{"compound": "Nb5WCr4", "space_group": "P4/mmm", "method": "r2SCAN", "bulk modulus [GPa]": 219}
{"compound": "2H delafossite silver aluminate", "experiment": "volume 11.09 Å³/atom (diffraction)", "method": "LDA", "cell volume per atom [Å3/atom]": 10.7}
{"compound": "LaPt2SbAs", "space_group": "P4/nmm", "method": "PET-OMat-S (machine-learned potential)", "formation energy [eV atom⁻¹]": -0.93}
{"compound": "CaCo2Si2", "space_group": "I4/mmm", "method": "PET-OMat-S (machine-learned potential)", "cell volume per atom [Å3/atom]": 15.0}
{"compound": "monoclinic barium bismuthate", "space_group": "C2/m", "system": "under +1.8% shear between [010] and [100]", "method": "BLYP", "DOS near EF (about ±0.2 eV) [states/eV per atom]": 0.151, "strain energy Es [meV atom⁻¹]": 0.696, "shear stress [GPa]": 0.635}
{"compound": "AgCuBi", "space_group": "I4/mmm", "system": "-1.2% uniaxial deformation along [100]", "method": "PBEsol", "cell volume per atom [Å3/atom]": 19.4}
{"compound": "Cd5Cu", "space_group": "Cmmm", "system": "at a pressure of 4 GPa", "method": "SevenNet-0 (machine-learned potential)", "cell volume per atom [Å3/atom]": 19.0}
{"compound": "SbGaO2Se", "space_group": "P4mm", "method": "MACE-MPA-0 (machine-learned potential)", "lowest Γ-point phonon frequency excluding acoustic modes (imaginary reported as negative) [1/cm]": 57.77}
{"compound": "Au2AlBO4", "space_group": "I-4", "method": "PBEsol", "formation energy [eV atom⁻¹]": -1.38}
{"compound": "VMo2C2", "space_group": "R-3m", "method": "HISS", "DOS near EF (about ±0.2 eV) [states/eV per atom]": 0.386}
{"compound": "Sm4SbSe3", "space_group": "I4/mmm", "system": "-2% biaxial strain in the (001) plane", "method": "PBEsol", "calculated band gap [eV]": 0.00}
{"compound": "SbSeBr (antimony selenobromide)", "space_group": "P3m1", "method": "rev-vdW-DF2", "strong optical absorption onset E_onset at 10 μm⁻¹ [eV]": 1.800, "R at 589 nm [%]": 42.33, "RI at 589 nm": 4.489, "Im(ñ) at 589 nm": 1.003, "RI at 193 nm": 0.805, "Im(ñ) at 193 nm": 1.528}
{"compound": "CdHg4Se3STe", "space_group": "C2221", "system": "(010) biaxial strain, ε = -1%", "method": "PET-MAD-S 1.6 (machine-learned potential)", "cell volume per atom [Å3/atom]": 29.8}
{"compound": "D03 triiron aluminide", "experiment": "formation enthalpy -78 kJ/mol (assessed experimental data)", "method": "PET-OMat-S (machine-learned potential)", "formation energy [eV atom⁻¹]": -0.19}
{"compound": "Sr2ZrTiO6", "space_group": "Fm-3m", "method": "mTASK", "remark": "doubtful", "direction-averaged hole mass mh (harmonic mean) [m0]": 1.265}
{"compound": "TiPtGe", "space_group": "P4/nmm", "system": "+2.25% biaxial strain in the (001) plane", "method": "r2SCAN", "cell length a [Å]": 4.504, "lattice constant c [Å]": 5.595, "calculated density [g cm⁻³]": 9.235, "average nearest-neighbor distance [Å]": 2.630, "smallest first-neighbour distance of titanium [Å]": 2.582, "maximum first-shell Ti–neighbour separation r_max [Å]": 3.185}
{"compound": "Ag2HgSiSTe3", "space_group": "Cm", "method": "B3PW91", "calculated lowest direct bandgap [eV]": 1.452}
{"compound": "MgZnSe2", "space_group": "Pmc21", "method": "revPBE0", "calculated lowest direct bandgap [eV]": 3.707}
{"compound": "Mn5B3", "space_group": "I4/mcm", "method": "PBEsol", "formation energy [eV atom⁻¹]": -0.46}
{"compound": "AgCd2AlTe4", "space_group": "I-42m", "method": "LDA", "Hill-averaged shear modulus GH [GPa]": 15.63, "E_VRH [GPa]": 42.55, "elastic tensor component C11 [GPa]": 64.47, "elastic tensor component C12 [GPa]": 44.81, "elastic tensor component C13 [GPa]": 44.67}
{"compound": "In2Sn", "space_group": "Fm-3m", "method": "PBEsol", "formation energy [eV atom⁻¹]": 0.06}
{"compound": "Sr3TiAl2O9", "space_group": "P-3m1", "method": "r2SCAN", "cell length a [Å]": 5.423, "lattice constant c [Å]": 6.651, "calculated density [g cm⁻³]": 4.987, "average nearest-neighbor distance [Å]": 2.065, "smallest first-neighbour distance of strontium [Å]": 2.701, "maximum first-shell Sr–neighbour separation r_max [Å]": 2.732}
{"compound": "LiMgLa2Rh2Si4", "space_group": "C222", "method": "PBEsol", "cell volume per atom [Å3/atom]": 17.9}
{"compound": "LaYSi2O7", "space_group": "C2/c", "system": "ordered C2 structure with 33% unlike-atom pairs", "method": "PBEsol", "conduction-band effective mass [m0]": 0.55}
{"compound": "URh2Si2", "space_group": "I4/mmm", "experiment": "a = 4.01, c = 10 Å (diffraction)", "method": "PBEsol", "cell length a [Å]": 3.962, "lattice constant c [Å]": 10.01, "calculated density [g cm⁻³]": 10.56, "average nearest-neighbor distance [Å]": 2.496, "smallest first-neighbour distance of silicon [Å]": 2.333, "maximum first-shell Si–neighbour separation r_max [Å]": 2.390}
{"compound": "Ca2SnO4 (calcium orthostannate)", "space_group": "Pbam", "system": "(010) biaxial strain, ε = +1.5%", "method": "MS-B86bl", "strain energy Es [meV atom⁻¹]": 2.969, "mean in-plane normal stress in the tension-positive convention [GPa]": 2.729}
{"compound": "Mg2Ga", "space_group": "C2/m", "method": "SevenNet-0 (machine-learned potential)", "ΔE (vs. P-62c phase) [meV atom⁻¹]": 55.63}
{"compound": "Zn2CuGaSe4", "space_group": "Amm2", "method": "MACE-MPA-0 (machine-learned potential)", "cell volume per atom [Å3/atom]": 23.3}
{"compound": "Ba2TiTaO6", "space_group": "Fm-3m", "system": "at a pressure of 3 GPa", "method": "r²SCAN-L", "cell volume per atom [Å3/atom]": 13.1}
{"compound": "CrNi3Te4", "space_group": "R3m", "system": "120° spin spiral", "method": "AM05", "DOS near EF (about ±0.4 eV) [states/eV per atom]": 0.832, "largest on-site spin moment [μ_B]": 0.332}
{"compound": "Ti6ZnGa", "space_group": "Pm-3", "method": "r2SCAN", "cell length a [Å]": 5.046, "calculated density [g cm⁻³]": 5.458, "average nearest-neighbor distance [Å]": 2.588, "smallest first-neighbour distance of zinc [Å]": 2.818, "maximum first-shell Zn–neighbour separation r_max [Å]": 2.818}
{"compound": "CoSiPt4", "space_group": "Cmmm", "method": "TM", "magnetic moment per atom [μB/atom]": 0.36}